Computed values

[r2SCAN] Na2GaAlSn4 in P21, (101) surface: γ_surf = 0.56 J/m^2
[HSE06] orthorhombic BiTeI (bismuth telluroiodide) in Pmmn, orthorhombic: calculated lowest direct bandgap = 0.88 eV, calculated electronic band gap Eg with SOC included = 0.36 eV; vs experimental value: BiTeI (P-3m1): band gap = 0.38 eV; BiTeI (trigonal polar layered, P3m1): band gap = 0.36 eV (optical spectroscopy)
[HSE06] braggite PdPt3S4: magnetic moment per atom = 0.00 μ_B/atom
[r2SCAN+U] Ba2CuTeO6 in P-1: volumetric mass density = 6.56 g/cm^3